First-principles data

cubic KAlO2 | GGA-PBE | volume per atom 16.5 Å³/atom; vs expt.: KAlO2 (Pbca): volume 14.35 Å³/atom (300 K, diffraction)
KLaSn2O6 [I-42m], (001) in-plane biaxial strain of -2.25% | GGA-PBEsol | effective mass of electrons 0.33 m_0
GaY2N3 [P3m1] | GGA-PBEsol (remark: without LO-TO splitting) | top zone-centre optical mode 651 cm-1
PbGeSi2O8 [Pm] | PET-OMAD-S+D3(BJ) (machine-learned potential) (remark: without LO-TO splitting) | top zone-centre optical mode 880 cm-1
CdCu4S5 [R3m] | PET-OMAD-S (machine-learned potential) | volume per atom 18.2 Å³/atom
La4CoZn [F-43m] | GGA-PBE | largest single-site spin moment (m_max) 0.000 μ_B
La2MoN2O2 [P-6m2], at 3 GPa | GGA-PBEsol (remark: doubtful) | spin polarization near the Fermi level -15.73 %
TaPO5 [C2/c], (100) in-plane biaxial strain of -3.6% | r²SCAN | unit cell dimension a 7.465 angstrom | lattice parameter b 7.112 angstrom | unit-cell edge length c 7.156 angstrom | theoretical density 5.845 g/cm³ | average nearest-neighbour interatomic distance 1.627 angstrom | shortest center-to-vertex distance in the P coordination polyhedron 1.516 angstrom
B1 AgCl, (111) in-plane biaxial strain of +2.4% | WC+SOC (remark: doubtful) | hole effective mass (harmonic mean over directions) 0.667 m_0
Ta2O5 [Pmmn], (001) in-plane biaxial strain of +1.5% | GGA-PBEsol | d_max from Ta to its first coordination shell 2.228 angstrom | ε_zz (z normal to the (001) plane) -0.190 %
half-Heusler HfPtSn | r²SCAN | computed minimum direct band gap 2.201 eV
LaScTa2O8 [Cm] | GGA-PBEsol | min. optical phonon freq. at Γ (imag. as negative) 64.67 cm-1